Simulation summary

When Sc<sub>3</sub>AsSe<sub>6</sub> in C2/c is calculated with r2SCAN+rVV10, the mass density is 4.68 g/cc, the E<sub>compound</sub> − E<sub>competing</sub> phases is 25 meV atom⁻¹ and the cohesive energy is 4.68 eV per atom.
We ran r2SCAN on K3Na(SeS)(CO3) in P31m and found that its mass density is 2.35 g/cc, its E<sub>compound</sub> − E<sub>competing</sub> phases is 32 meV atom⁻¹ and its cohesive energy is 4.08 eV per atom.
We ran r2SCAN on a Ga<sub>2</sub>Si<sub>2</sub>O<sub>7</sub>(110) slab in C2/m and found that its surface energy γ is 0.67 J/m2.
When VCoAs in Pnma is calculated with r2SCAN, the enthalpy of formation is -0.44 eV per atom.
We ran r2SCAN on the (110) surface of FeTiTe in F-43m (no spin) and found that its surface energy γ is 1.63 J/m2.
We ran PBEsol on ordered Hf<sub>0.5</sub>Ti<sub>0.5</sub> in Pm-3m and found that its enthalpy of formation is 0.13 eV per atom.
We ran r2SCAN on Ba3La2V5O15 in P4/mmm and found that its modulus of rigidity is 99 GPa and its Young's modulus is 248 GPa.
When Zr2ReB3 in Cmcm is calculated with r2SCAN, the atomic volume is 11.9 Å3/atom.
We ran r2SCAN on La2HfO5 in P21/c and found that its atomic volume is 14.1 Å3/atom.
We ran r2SCAN+rVV10 on Au<sub>2</sub>Sc<sub>2</sub>SnS<sub>4</sub> in Amm2 and found that its net magnetic moment μ is 0.00 μ_B/atom.
We ran r2SCAN on BaGdTe<sub>2</sub> in P6<sub>3</sub>/mmc and found that its B<sub>0</sub> is 43 GPa.
Measurements on Ga0.5Al1.5O3 (alloy, R-3c) find a band gap of 7.88 eV (film, XPS energy-loss onset). When ordered Ga<sub>0.5</sub>Al<sub>1.5</sub>O<sub>3</sub> in Cm is calculated with r2SCAN, the calculated lowest direct bandgap is 4.76 eV.
We ran r2SCAN on Hf<sub>3</sub>Ti<sub>4</sub>Fe<sub>16</sub>Cu in P-43m and found that its B<sub>0</sub> is 149 GPa.
We ran r2SCAN+U on SrMn<sub>7</sub>O<sub>8</sub> in P2<sub>1</sub> and found that its enthalpy of formation is -2.07 eV per atom.
We ran r2SCAN on GaZr<sub>2</sub>MoN<sub>5</sub> in P2<sub>1</sub>/c and found that its mass density is 6.32 g/cc, its E<sub>compound</sub> − E<sub>competing</sub> phases is 82 meV atom⁻¹ and its cohesive energy is 6.01 eV per atom.
We ran r2SCAN+U on Ni<sub>2</sub>FeGaMo<sub>2</sub>O<sub>8</sub> in Pmma and found that its modulus of rigidity is 67 GPa and its Young's modulus is 179 GPa.
When Th<sub>2</sub>BeSi<sub>3</sub> in Fmmm is calculated with the RPA on the volume (on r2SCAN's orbitals), the equilibrium volume V<sub>0</sub> within the random phase approximation (RPA) is 19.35 Å3/atom.
When LaHfFe<sub>2</sub> in Pmm2 is calculated with r2SCAN, the enthalpy of formation is 0.02 eV per atom.
When SrAgScTe<sub>3</sub> in Cmcm is calculated with r2SCAN+rVV10, the modulus of rigidity is 20 GPa and the Young's modulus is 52 GPa.
When Cs9(CN)2I7 in P-3 is calculated with r2SCAN, the mass density is 4.18 g/cc and the cohesive energy is 3.33 eV per atom.
We ran r2SCAN+U on Cu<sub>2</sub>SiO<sub>4</sub> in R-3 and found that its mass density is 4.64 g/cc and its E<sub>compound</sub> − E<sub>competing</sub> phases is 117 meV atom⁻¹.
We ran r2SCAN+rVV10 on AgHf<sub>2</sub>Se<sub>4</sub> in P2/m and found that its enthalpy of formation is -1.17 eV per atom.
When MgFeIr<sub>2</sub> in Fm-3m is calculated with r2SCAN, the atomic volume is 13.9 Å3/atom.
When Mg<sub>3</sub>SiPN<sub>5</sub> in P2<sub>1</sub> is calculated with r2SCAN+rVV10, the atomic volume is 10.7 Å3/atom.